DFT results

| compound | space group | system | theory | remark | result | experimental value |
|---|---|---|---|---|---|---|
| Cd2SeTe | R3m | -1.2% biaxial strain in the (0001) plane | DFT (LDA) | doubtful: the gap is so narrow that the bands may be crossed or inverted | calculated smallest direct gap 0.017 eV | - |
| ScInO3 | P63/mmc | +3% biaxial strain in the (10-10) plane, other dimensions held | DFT-PBE | - | calculated band gap 2.1 eV | - |
| hcp palladium | No. 194 | - | EAM (force field) | - | volume 15 Å³/atom | Pd (Fm-3m): volume 14.75 Å³/atom (diffraction) |
| potassium sodium magnesium fluoride KNaMgF4 | No. 107 | (001) in-plane biaxial strain of -1.2% | revPBE+D3(BJ) | - | calculated band gap 6.6 eV | - |
| C4 Si1 Ta6 V1 | No. 187 | - | DFT (r2SCAN) | - | volume 13 Å³/atom | - |
| cubic PbHfO3 | Pm-3m | - | DFT-PBEsol | without LO-TO splitting | highest zone-center phonon frequency 580 cm-1 | - |
| vanadium platinum carbide V3Pt5C2 | No. 127 | - | DFT-PBE | - | largest spin moment on one atom 0.030 μB | - |
| ordered PbS0.25Se0.75 | No. 74 | - | PET-OMAD-S (machine-learned potential) | - | shear modulus (Hill average) 22.01 GPa; Young's modulus (Hill average) 57.37 GPa; highest zone-centre vibration of the computed cell 175.9 cm⁻¹; energy relative to the Pmm2 order -0.948 meV/atom | - |